First-principles data

TaMoVCrC2 [P4mm], +2% uniaxial strain along [110]
functional: MS-PBEl
volume per atom: 12 A^3/atom

SrLaAg2Bi2 [P-3m1]
functional: GGA-PBEsol
formation energy: -0.6 eV per atom

C54 TiGe2, -0.5% uniaxial strain along [001]
functional: TASK
computed band gap: 0.0 eV
experiment: unstrained TiGe2 (Fddd): band gap 0 eV (metallic, no gap)

AlNbO4 [F-43m]
functional: PBEsol+U
static ε_r: 4
experiment: AlNbO4 (C2/m): static permittivity 12 (ceramic, microwave frequency)

Hg2SnGeAs4 [I-4]
functional: PET-OMat-S (machine-learned potential)
elastic stiffness constant C44: 29.24 GPa
polycrystalline Poisson's ratio ν (Hill average): 0.315
polycrystalline longitudinal elastic wave velocity v_l: 3.510 km/s
polycrystalline transverse sound velocity: 1.824 km/s
θ_D from elastic constants: 199.7 K

Ga2B4As3Sb3 [P3m1]
functional: GGA-PBEsol
remark: without LO-TO splitting
highest-frequency Γ mode without LO–TO splitting: 650 cm^-1

costibite (CoSbS)
functional: MS2
remark: doubtful: it includes the strain energy of another functional's geometry
formation energy: -0.5 eV per atom

PbGeSi3 [R3m]
functional: r²SCAN
formation energy: 0.2 eV per atom

rutile CrO2 [P4_2/mnm]
functional: GGA-PBEsol
remark: not the ground state
volume per atom: 9 A^3/atom
experiment: volume 9.50 Å³/atom (diffraction)

Ti4Pt3Cu [Pmmm]
functional: PET-OMat-S (machine-learned potential)
remark: without LO-TO splitting
highest-frequency Γ mode without LO–TO splitting: 281 cm^-1

Sr2Rh3Zn [R-3m], on the lattice of La2Rh3Zn
functional: HSE06
computed band gap: 0.0 eV

Sc3MgGa2 [P4/mmm]
functional: HSEsol
DOS within ~0.2 eV of E_F: 0.418 states/eV per atom

Hf3NbRh2 [P4/mmm]
functional: GGA-PBEsol
formation energy: -0.6 eV per atom

ZrNbGaC [P-6m2]
functional: r²SCAN
basal-plane ρ_e-ph at 300 K: 44.42 micro-ohm cm
phonon resistivity ρ_ph parallel to c at T = 300 K: 72.67 micro-ohm cm
electron-phonon coupling constant λ: 0.477
electron mean free path λ (300 K): 4.962 nm

V2Ni4Al3Ga3 [I4/mmm]
functional: BEEF-vdW
volume per atom: 13 A^3/atom

Na2HgBi [Cmcm]
functional: GGA-PBEsol
remark: without LO-TO splitting
highest-frequency Γ mode without LO–TO splitting: 177 cm^-1

CrGa [Cmcm]
functional: GGA-PBEsol
volume per atom: 13 A^3/atom
experiment: CrGa (R-3m): volume 13.78 Å³/atom (diffraction)

ZrAuGe2 [P4/nmm]
functional: OFR2
formation energy: -0.4 eV per atom

PdNiAuIn [Pmmm], -3% biaxial strain in the (001) plane, other dimensions held
functional: SevenNet-0 (machine-learned potential)
remark: doubtful: it relaxed to a cell whose proportions differ from the given one's by over 8%
lowest ω_opt(Γ) (< 0 if imaginary): 58.38 cm^-1

PdAuAgCu [P4mm]
functional: HSE06
lowest ω_opt(Γ) (< 0 if imaginary): 80.63 cm^-1

Zr2Pt2GaSb [I-42d], at 1 GPa
functional: LDA
computed direct band gap: 1.067 eV

CoFCl [P2_1/m]
functional: BEEF-vdW
highest spin magnetic moment among all atomic sites: 2.625 Bohr magnetons

VMnRu2 [P4/mmm]
functional: r²SCAN
lowest ω_opt(Γ) (< 0 if imaginary): 129.5 cm^-1

AgGa2S3I [Cm]
functional: DD-r2SCANH
computed direct band gap: 2.707 eV